Compound & Space group & System & Functional & Result & experimental value \\
\hline
In8CuCoNi2 & P422 & lattice parameters set to Ni2AgCuIn8 values & r2SCAN & elastic constant C33 68.01 GPa; Poisson's ratio (Hill average) 0.355; longitudinal speed of sound in a polycrystal 3.214 km/s; transverse speed of sound in a polycrystal 1.522 km/s; elastic Debye temperature 189.1 K & - \\
Zr2TiS6 & P-31m & P-31m order with 33% unlike pairs & rev-vdW-DF2 & volume 21.2 Å³/atom & - \\
VRh & P4/mmm & +2% uniaxial strain along [100] & optB88-vdW & volume 13.8 Å³/atom & unstrained VRh (P4/mmm): volume = 13.58 Å³/atom (diffraction) \\
PtZr3Hf3Sb2 & P-62m & +1% (11-20) biaxial strain & rMS-RPBEl & density of states within about 0.2 eV of the Fermi level 0.640 states/eV per atom & - \\